C5H6N2NiO6 (P-1): theory against experiment

### Volume
| source | value | notes |
|---|---|---|
| r2SCAN+U+rVV10 | 9.21 Å³/atom | calculated |
| measured | 9.54 Å³/atom | 200 K, diffraction |
| measured | 9.49 Å³/atom | 100 K, diffraction |